{"compound": "Mg2Y2Cu2As3P", "space_group": "Cm", "method": "r2SCAN+D3(BJ)", "volume [Å³ per atom]": 19.7}
{"compound": "TiTaNbRu3", "space_group": "P3m1, #156", "method": "DFT-HSE06", "volume [Å³ per atom]": 15.1}
{"compound": "TaAu", "space_group": "P4/mmm, #123", "method": "SevenNet-l3i5 (machine-learned potential)", "volume [Å³ per atom]": 17.8}
{"compound": "CaLaPTe", "space_group": "R3m, #160", "method": "DFT (LDA)", "volume [Å³ per atom]": 28.1}
{"compound": "Sc2InN3", "space_group": "P-3m1, #164", "method": "PET-OMAD-S (machine-learned potential)", "volume [Å³ per atom]": 11.6}
{"compound": "BiSbSSe2", "space_group": "C2/m, #12", "method": "HSE06+D3(BJ)", "volume [Å³ per atom]": 25.6}
{"compound": "CdPbSn2Te4", "space_group": "P2/m", "method": "DFT-HSE06", "volume [Å³ per atom]": 31.7}
{"compound": "TiNbRuAl5", "space_group": "P4/mmm, #123", "method": "PET-OMat-S (machine-learned potential)", "volume [Å³ per atom]": 15.6}
{"compound": "HfNbC2", "space_group": "R3m, #160", "method": "DFT-PBEsol", "volume [Å³ per atom]": 11.9}
{"compound": "NbWV2Ge2", "space_group": "P4mm, #99", "method": "DFT-PBEsol", "volume [Å³ per atom]": 14.6}
{"compound": "Mg4Pd2GaAl", "space_group": "P-6m2, #187", "method": "optB86b-vdW", "volume [Å³ per atom]": 18.0}
{"compound": "cubic yttrium(III) oxide", "method": "LC-ωPBE+SOC", "volume [Å³ per atom]": 14.9, "measured": "volume 14.91 Å³/atom (diffraction)"}